Simulation summary

* GaBAsSb [R3m], (11-20) surface, 3.8 Å film: WC calculated lowest direct bandgap 1.329 eV
* thortveitite-type yttrium disilicate, (110)-oriented surface, film 5.4 angstroms in thickness: HSE06@PBE calculated lowest direct bandgap 5.381 eV
* MoSeTe [C2/m]: HSE06@PBE calculated lowest direct bandgap 1.369 eV
* LiCl, (10-10) film, about 14 Å thick, with I for the outermost Cl: revPBE+D3(BJ) calculated lowest direct bandgap 3.701 eV
* BiSbSTe2 [Cm, No. 8]: GGA-PBEsol calculated lowest direct bandgap 0.255 eV
* SnKCsCl6 [F-43m, No. 216], (110)-oriented surface, film 7.4 angstroms in thickness: HSE06@PBE calculated lowest direct bandgap 4.074 eV
* Na2BrF [P4/mmm, No. 123], (110)-oriented surface, film 5.6 angstroms in thickness: HSE06@PBE calculated lowest direct bandgap 6.170 eV
* Al2In3As2Sb3 [Imm2, No. 44], (100)-oriented surface, film 4.4 angstroms in thickness: GGA-PBE calculated lowest direct bandgap 1.016 eV
* HgCdBeSe3 [P3m1, No. 156], (11-20)-oriented surface, film 4.1 angstroms in thickness: GLLB-SC calculated lowest direct bandgap 3.398 eV
* B3N2P [P3m1, No. 156], (11-20)-oriented surface, film 6.9 angstroms in thickness: r²SCAN calculated lowest direct bandgap 0.973 eV
* Ga2TeSe [R3m, No. 160]: HSE06@PBE calculated lowest direct bandgap 0.712 eV [measured: GaTe0.5Se0.5 (alloy, monoclinic, C2/m): band gap = 1.8 eV (nanostructure, photoluminescence)]
* MoWSe4 [C2/m, No. 12], two-dimensional (2D) nanosheet, N = 2 layers: LDA calculated lowest direct bandgap 1.472 eV [measured: bulk MoWSe4 (alloy, P63/mmc): smallest direct gap = 1.6 eV (80 K, reflectance)]